Simulation summary

Q: What does r²SCAN+SOC give for intermetallic Ru3Zn in I4/mmm, #139?
A: The DOS within ~0.2 eV of E_F is 1.039 states/eV per atom and the mean Fermi velocity ⟨v_F⟩ is 3.921 10⁵ m/s.

In the lab, InPd2Mn (Fm-3m) shows an ordered moment of 4.3 μB (for Mn, by neutron diffraction).
Q: What does WC give for L21 InPd2Mn?
A: The DOS within ~0.2 eV of E_F is 0.481 states/eV per atom, the mean Fermi velocity ⟨v_F⟩ is 7.018 10⁵ m/s, the spin polarisation in the vicinity of the Fermi level is -21.87 % and the largest local spin magnetic moment μ_spin is 3.969 Bohr magnetons.

Q: What does LDA (VWN) give for intermetallic Ag4CuIn in P3m1, #156?
A: The DOS within ~0.2 eV of E_F is 0.269 states/eV per atom.

Q: What does DFT (PBEsol) give for half-Heusler AlLiGe?
A: The DOS within ~0.2 eV of E_F is 0.031 states/eV per atom.

Q: What does optB88-vdW give for Ba3MgO in Pm-3m (-1% biaxial strain in the (001) plane)?
A: The DOS within ~0.2 eV of E_F is 0.983 states/eV per atom, the energy difference ΔE with respect to the unstrained lattice is 0.665 meV per atom and the average in-plane stress (tensile positive) is -0.296 GPa.

Q: What does HSE06 hybrid DFT give for potassium thallium silicide (KTlSi) in P-6m2, #187?
A: The DOS within ~0.2 eV of E_F is 0.057 states/eV per atom.

Q: What does WC give for AlGa2AsSb2 in I-4m2, #119?
A: The DOS within ~0.2 eV of E_F is 0.369 states/eV per atom.

Q: What does HSE12 give for cobalt nickel germanide (Co2NiGe2) in R3m, #160 (pressurized to 8 GPa)?
A: The DOS within ~0.2 eV of E_F is 0.290 states/eV per atom.

Q: What does DFT (PBEsol) give for magnesium hafnium carbide (MgHf2C) in P63/mmc, #194?
A: The DOS within ~0.2 eV of E_F is 0.654 states/eV per atom, the G_H is 39.21 GPa, the aggregate Young's modulus Y (VRH) is 104.3 GPa, the stiffness matrix element C11 is 230.1 GPa, the stiffness matrix element C12 is 78.58 GPa and the stiffness matrix element C13 is 35.08 GPa.

Q: What does r²SCAN+SOC give for WMo2AlN4 in P3m1?
A: The DOS within ~0.2 eV of E_F is 0.581 states/eV per atom.

Experiment gives unstrained FeCo (Pm-3m) an ordered moment of 2.9 μB (for Fe).
Q: What does DFT (PBEsol) give for B2 FeCo in Pm-3m, #221 (-1.2% isotropic strain within the (110) plane)?
A: The DOS within ~0.2 eV of E_F is 0.801 states/eV per atom, the mean Fermi velocity ⟨v_F⟩ is 3.657 10⁵ m/s, the spin polarisation in the vicinity of the Fermi level is -60.53 %, the largest local spin magnetic moment μ_spin is 2.757 Bohr magnetons, the energy difference ΔE with respect to the unstrained lattice is 4.722 meV per atom and the average in-plane stress (tensile positive) is -5.746 GPa.

Task: estimate the r²SCAN+SOC result for scandium indium silicide (Sc3In4Si2) in P-62m, #189.
Answer: DOS within ~0.2 eV of E_F 0.498 states/eV per atom

Task: estimate the optB86b-vdW result for iron cobalt palladium nitride (FeCo2PdN) in P4/mmm, #123 (+3.38% [110]/[001] shear strain).
Answer: DOS within ~0.2 eV of E_F 0.951 states/eV per atom, spin polarisation in the vicinity of the Fermi level -59.76 %, largest local spin magnetic moment μ_spin 2.642 Bohr magnetons, energy difference ΔE with respect to the unstrained lattice 3.160 meV per atom and shear component of the stress tensor 2.737 GPa

Task: estimate the SOGGA result for intermetallic HfNi3 in Pm-3m, #221 (remark: doubtful: the average over energy may be far from the value at the Fermi level itself, and can even change the other way).
Answer: DOS within ~0.2 eV of E_F 0.502 states/eV per atom

Q: What does N12 give for intermetallic YAgZnAl2 in I4mm, #107?
A: The DOS within ~0.2 eV of E_F is 0.435 states/eV per atom.

Task: estimate the SG4 result for intermetallic AlZr3 in P63/mmc, #194.
Answer: DOS within ~0.2 eV of E_F 0.853 states/eV per atom

Task: estimate the TM result for Co3Si in P63/mmc (+3% biaxial strain in the (10-10) plane, other dimensions held).
Answer: DOS within ~0.2 eV of E_F 1.058 states/eV per atom, energy difference ΔE with respect to the unstrained lattice 35.02 meV per atom and average in-plane stress (tensile positive) 17.13 GPa

Q: What does LDA (VWN) give for intermetallic Co7Ag in Fm-3m, #225 (in the Co7Cu lattice)?
A: The DOS within ~0.2 eV of E_F is 1.210 states/eV per atom, the spin polarisation in the vicinity of the Fermi level is -72.98 % and the largest local spin magnetic moment μ_spin is 1.620 Bohr magnetons.

Task: estimate the LDA (VWN) result for cobalt silicide (CoSi) in Pnma, #62 (+2.4% isotropic strain within the (001) plane).
Answer: DOS within ~0.2 eV of E_F 0.711 states/eV per atom

Task: estimate the HSE03 result for ordered Ba0.75Sr0.25 in I4/mmm, #139.
Answer: DOS within ~0.2 eV of E_F 1.394 states/eV per atom and mean Fermi velocity ⟨v_F⟩ 2.056 10⁵ m/s

Task: estimate the BEEF-vdW result for intermetallic WCu2 in P6/mmm, #191 (in the TiCu2 lattice).
Answer: DOS within ~0.2 eV of E_F 1.020 states/eV per atom

Q: What does BEEF-vdW give for TiRhCuSi2 in I-4m2 (on the lattice of ZrRhCuSi2)?
A: The DOS within ~0.2 eV of E_F is 0.598 states/eV per atom.

Q: What does r²SCAN+rVV10 give for WTaSe3Te in P3m1, #156 (+3% isotropic strain within the (0001) plane)?
A: The DOS within ~0.2 eV of E_F is 0.465 states/eV per atom, the energy difference ΔE with respect to the unstrained lattice is 24.67 meV per atom and the average in-plane stress (tensile positive) is 5.620 GPa.

Task: estimate the HSE06+D3(BJ) result for Nb2TeSe3 in P3m1.
Answer: DOS within ~0.2 eV of E_F 0.673 states/eV per atom